First-principles data

In the lab, Cu2BaSe2 (Pnma) shows a band gap of 1.63 eV (diffuse reflectance). With HISS+SOC, we obtain for Cu2BaSe2 (P-3m1) a calculated Eg (direct) of 2.052 eV.
With HSE, we obtain for LiLaPtSn (F-43m) a calculated Eg (direct) of 1.456 eV.
Calculations on BeKN (Cmce) with DD-RSH-CAM yield a calculated Eg (direct) of 3.499 eV.
With MN15, we obtain for YSH (P-6m2) a calculated Eg (direct) of 4.744 eV.
With r2SCANh, we obtain for AlBiCu2OSe3 (P1) a calculated Eg (direct) of 1.654 eV.
Calculations on RuZrCl6 (P31m) with rVV10 yield a calculated Eg (direct) of 1.397 eV.
With RS-DDH, we obtain for SiCl3 (R-3) (P = 4 GPa) a calculated Eg (direct) of 7.697 eV.
Calculations on Ga3AlAs2Sb2 (Pmm2) with HSEsol yield a calculated Eg (direct) of 0.797 eV.